Formula  Space group  System  Method  Remark  Result  experimental value
CrAl2N3  Pmmn  -  revPBE  not the ground state; doubtful  density of electronic states g(E) within roughly 0.4 eV on either side of the Fermi level 0.270 states/eV per atom; spin polarisation of the electronic states near the Fermi level 49.52 %  -
L12 Cu3Ag  -  -  EAM (force field)  -  cell volume per atom 13.3 A^3/atom  -
Ge2SSe  Amm2, orthorhombic  -  r2SCAN+rVV10  -  calculated E_g (direct) 1.044 eV  Ge2SSe (alloy, Pnma): smallest direct gap = 1.38 eV (polarised absorption and photoreflectance)
CoPt2NiGe4  Pm, monoclinic  -0.8% [100] uniaxial strain  r2SCAN  -  maximum first-shell Pt–neighbour separation r_max 3.029 Å; mean lateral strain ε_lat 0.337 %  -
Al4P2AsSb  Pmm2  at 1.5 GPa  PBEsol  -  directional harmonic mean hole mass ⟨1/m_h*⟩⁻¹ 0.360 m_e  -
NiClBr  -  sheet  HSE06  doubtful  EA 3.69 eV  -
MoCSi  I4mm, tetragonal  under biaxial strain of -1.6% in the (001) plane  PBE  -  cell volume per atom 11.6 A^3/atom  -
K2NaCrF6  Fm-3m, cubic  -  rSCAN  -  net magnetic moment μ 0.30 μ_B/atom  -